DFT results

[r²SCAN] Sr3Pd3GaSn2 in Amm2: density = 6.893 g/cm³, mean distance to the nearest neighbour = 2.927 Å, lattice constant a = 4.376 Å, lattice constant b = 13.16 Å, lattice constant c = 7.442 Å, mean distance from Ga to its 6 nearest neighbours = 2.929 Å
[PET-OMat-S (machine-learned potential)] ThCl4 in I41/a: volume = 28.2 Å³ per atom [experimental value: ThCl4 (I41/amd): volume 26.98 Å³/atom (diffraction)]